Formula  Symmetry  Functional  Remark  Enthalpy of formation [eV atom⁻¹]  lab value
Zr2Mg3Ge  Pmm2  DFT (r2SCAN)  -  -0.12  -
hexagonal SnV₃C₂  P6₃/mmc  DFT (PBEsol)  -  -0.47  -
trigonal Zr₄S₂Se₅Te  P3m1  DFT (r2SCAN)  doubtful: it includes the strain energy of another functional's geometry  -1.56  -
monoclinic Lu₂Si₂Se₇  C2/m  r²SCAN+D3(BJ)  doubtful: it includes the strain energy of another functional's geometry  -1.01  -
tetragonal RuIrLa₄Ca₄  I4/mmm  DFT (PBEsol)  -  -0.17  -
LiLuAg2P2  P-3m1  hybrid DFT (HSE06)  -  -0.68  -
beta-diniobium nitride  -  hybrid DFT (HSE06)  -  -1.06  formation enthalpy -255.6 kJ/mol (298.15 K, combustion bomb calorimetry)
trigonal Rb₂TiCl₆ (rubidium hexachlorotitanate)  P3̄m1  DFT (r2SCAN)  -  -2.10  Rb2TiCl6 (Fm-3m): formation enthalpy -1767 kJ/mol, or -2.035 eV/atom
Rb2SO2F4  I4/mmm  DFT (r2SCAN)  -  -2.09  -
triclinic PbMgLi₂Se₃S  P1  TPSS  -  -0.91  -
Ta2VB4  Immm  optB88-vdW  doubtful: it includes the strain energy of another functional's geometry  -0.72  -
monoclinic HfCs₂Cl₄Br₂  C2/m  PET-OMAD-S (machine-learned potential)  -  -1.98  -
rhombohedral GaCdSbSe  R3m  DFT (r2SCAN)  -  -0.48  -
orthorhombic AlLa₂Si₂  Immm  r²SCAN+D3(BJ)  -  -0.70  -
NbCoNiAl  F-43m  hybrid DFT (HSE06)  doubtful  -0.49  -
monoclinic NbTiGe₂Si₂  C2  hybrid DFT (HSE06)  -  -0.49  -